formula & symmetry & system & functional & result & observed \\
\hline
rock salt TaC & Fm$\bar{3}$m, No. 225 & -1.6% equibiaxial strain in (001) & PBEsol & D(E) averaged from about 0.2 eV below to about 0.2 eV above E$_F$ 0.306 states/eV per atom; mean Fermi speed 9.770 10⁵ m/s; Drude ħω_p (rms average over x, y and z) 8.482 eV; basal-plane Drude plasma energy ħω_p 8.536 eV; intraband plasma frequency ω$_p$ (E ∥ c) 8.372 eV; (ρλ)_avg over directions 6.759 10⁻¹⁶ Ω m² & unstrained TaC (Fm-3m): plasma energy = 7.9 eV (fit to optical phase data) \\
Hf$_2$CB & R$\bar{3}$m, No. 166 & - & PBE & D(E) averaged from about 0.2 eV below to about 0.2 eV above E$_F$ 0.387 states/eV per atom; mean Fermi speed 5.878 10⁵ m/s & - \\
HfTi$_3$CN$_3$ & P4mm, No. 99 & - & r2SCAN & D(E) averaged from about 0.2 eV below to about 0.2 eV above E$_F$ 0.340 states/eV per atom & - \\
MoNb & Pm$\bar{3}$m, No. 221 & - & LAK & D(E) averaged from about 0.2 eV below to about 0.2 eV above E$_F$ 0.628 states/eV per atom; mean Fermi speed 7.737 10⁵ m/s & - \\
NiTa$_3$ & Pm$\bar{3}$m, No. 221 & - & PBEsol & D(E) averaged from about 0.2 eV below to about 0.2 eV above E$_F$ 1.184 states/eV per atom; mean Fermi speed 3.559 10⁵ m/s & - \\
HfTa$_3$C$_4$ & P4/mmm, No. 123 & - & r2SCAN & D(E) averaged from about 0.2 eV below to about 0.2 eV above E$_F$ 0.295 states/eV per atom; Voigt–Reuss–Hill shear modulus 223.0 GPa; Hill Young's modulus E$_H$ 541.1 GPa; C11 595.2 GPa; C12 211.1 GPa; C13 139.8 GPa & - \\
hcp Zn & P6$_3$/mmc, No. 194 & under an applied pressure of 20 GPa & WC & D(E) averaged from about 0.2 eV below to about 0.2 eV above E$_F$ 0.187 states/eV per atom; mean Fermi speed 11.48 10⁵ m/s; Drude ħω_p (rms average over x, y and z) 8.080 eV; basal-plane Drude plasma energy ħω_p 7.210 eV; intraband plasma frequency ω$_p$ (E ∥ c) 9.587 eV; (ρλ)_avg over directions 10.56 10⁻¹⁶ Ω m² & Zn (P63/mmc) at ambient pressure: plasma energy = 10 eV \\
β-LiAl & Fd-3m & - & revPBE & D(E) averaged from about 0.2 eV below to about 0.2 eV above E$_F$ 0.172 states/eV per atom; mean Fermi speed 5.467 10⁵ m/s & - \\
tetragonal FeZr$_2$ & - & - & PBEsol & D(E) averaged from about 0.2 eV below to about 0.2 eV above E$_F$ 1.010 states/eV per atom; Voigt–Reuss–Hill shear modulus 31.87 GPa; Hill Young's modulus E$_H$ 88.55 GPa; C11 185.7 GPa; C12 147.6 GPa; C13 82.61 GPa & - \\
NiCoSi$_4$ & R$\bar{3}$m, No. 166 & - & r2SCAN & D(E) averaged from about 0.2 eV below to about 0.2 eV above E$_F$ 0.169 states/eV per atom & - \\
ScAu2Al & Fm-3m & - & MS2 & D(E) averaged from about 0.2 eV below to about 0.2 eV above E$_F$ 0.426 states/eV per atom; mean Fermi speed 7.340 10⁵ m/s & - \\
VTaN & P4/nmm, No. 129 & - & RPBE & D(E) averaged from about 0.2 eV below to about 0.2 eV above E$_F$ 0.460 states/eV per atom & - \\